DFT results

We ran DFT (PBEsol) on Mg3MnO4 [Cmmm] (on the lattice of Mg3CuO4) and found that its largest atomic spin magnetic moment is 4.172 μB.

We ran DFT (PBEsol) on Ta2Mo5 [I4/mmm] and found that its C33 is 448.8 GPa, its C44 is 98.48 GPa, its νH is 0.310, its polycrystalline P-wave velocity is 5.731 km/s, its shear sound speed (polycrystalline) is 3.006 km/s and its θD from the mean sound velocity is 398.0 K.

We ran SCAN on Al6Si5 [R-3c] (at 15 gigapascals) and found that its electron effective mass is 0.22 m0.

We ran hybrid DFT (HSE06) on CuAl3P2Te2 [P-4m2] and found that its ΔEf is -0.58 eV/atom.

When PbCu3InS4 [Ama2] is calculated with r2SCANh, the calculated lowest direct bandgap is 1.728 eV and the median optical transition energy is 5.023 eV.

We ran DFT (LDA) on CuBi2S3F [P21/m] (ε_[010] = -1%, uniaxial) and found that its calculated bandgap energy is 0.00 eV.

We ran TM on CaLaZn [I4mm] (ε = +1.6% along [100], all other strain components zero) and found that its DOS within ~0.2 eV of EF is 0.974 states/eV per atom and its mean carrier speed at the Fermi energy is 2.482 10⁵ m/s.

When Ag2HgSnSTe3 [Cm] is calculated with DFT (r2SCAN), the shortest S–neighbor distance in the first coordination shell is 2.444 angstrom and the maximum first-shell bond length around sulfur is 2.785 angstrom.

We ran DFT (PBEsol) on Mn5NiCu4 [P3m1] (remark: not the ground state) and found that its DOS within ~0.2 eV of EF is 1.178 states/eV per atom.

When NpCo2 [Fd-3m] is calculated with DFT (LDA), the DOS within ~0.2 eV of EF is 1.970 states/eV per atom, the spin polarization ratio near the Fermi energy is 43.55 % and the largest atomic spin magnetic moment is 1.757 μB. When NpCo2 (Fd-3m) is measured, the ordered moment is 0.5 μB (Laves phase, polycrystal, for Np, 5 K, field-induced ferromagnetic state above 25 kOe, neutron diffraction).

When As5SbS4Te5 [P3m1] is calculated with r2SCAN+D3(BJ), the crystal density is 5.613 g/cc, the mean NN distance is 2.725 angstrom, the unit-cell edge length a is 3.906 angstrom, the cell parameter along the c axis is 28.28 angstrom and the mean first-shell distance ⟨R⟩ for the As site is 2.713 angstrom.

We ran r2SCAN+D3(BJ) on Sn5SSe5Te4 [P3m1] and found that its ΔEf is -0.30 eV/atom.

We ran DFT (r2SCAN) on MnNiTe2O8 [P-3m1] and found that its average volume per atom is 13.2 Å3/atom.

We ran r2SCANh on paraelectric lithium niobate [R-3c] and found that its calculated lowest direct bandgap is 3.920 eV. Experimentally, LiNbO3 (R3c) has a smallest direct gap of 4.12 eV (optical absorption).

We ran DFT (r2SCAN) on Co3AgSn3 [Cm] and found that its DOS within ~0.2 eV of EF is 0.674 states/eV per atom, its spin polarization ratio near the Fermi energy is -44.28 % and its largest atomic spin magnetic moment is 1.478 μB.

When MnAl6 [Cmcm] (ε_[010] = -0.8%, uniaxial) is calculated with DFT (r2SCAN), the unit-cell edge length a is 7.487 angstrom, the cell parameter along the b axis is 6.353 angstrom, the cell parameter along the c axis is 8.761 angstrom, the crystal density is 3.456 g/cc, the mean NN distance is 2.476 angstrom and the shortest Mn–neighbor distance in the first coordination shell is 2.405 angstrom. Experimentally, MnAl6 (Cmcm) has a = 7.552, b = 6.498, c = 8.87 Å (on the paper's own axes). Experimentally, unstrained MnAl6 (Cmcm) has a density of 3.3065 g/cm³ (single crystal, contains slight Zn, Zn0.03Mn0.96Al6, X-ray density).

When CuMnOF3 [P21] is calculated with DFT (r2SCAN), the largest atomic spin magnetic moment is 3.800 μB.

When Ga2SeS [R3m] (+1% biaxial strain in the (0001) plane) is calculated with HSE06@PBE, the calculated bandgap energy is 1.82 eV.

When Fe2PdNi5 [Pbam] is calculated with EAM (force field), the minimum optical phonon frequency ω_min at the Γ point (imaginary modes negative) is 50.69 1/cm.

We ran DFT (r2SCAN) on Na2NiO3 [C2/m] (in the Na2PdO3 lattice) and found that its calculated bandgap energy is 0.78 eV.

When Ta2Cu3 [I4/mmm] is calculated with PET-OMat-S (machine-learned potential) (remark: without LO-TO splitting), the highest-frequency Γ mode without LO–TO splitting is 213 1/cm.

When trizinc diantimonide [C2/m] (-2.4% biaxial strain parallel to (010)) is calculated with DFT (LDA), the DOS within ~0.2 eV of EF is 0.049 states/eV per atom, the ΔE vs. the undeformed cell is 9.863 meV/atom and the mean in-plane stress (negative in compression) is -2.819 GPa.

We ran DFT (r2SCAN) on Sc3S4 [C2/m] and found that its average volume per atom is 20.2 Å3/atom.

When chalcopyrite magnesium silicon arsenide (-1.5% biaxial strain parallel to (100)) is calculated with SCAN, the optical absorption threshold at 10 per micron is 2.649 eV, the 589 nm reflectivity is 30.89 %, the refractive index at 589 nm is 3.502, the imaginary refractive index (589 nm) is 0.006, the refractive index at 193 nm is 1.605 and the imaginary refractive index (193 nm) is 2.465.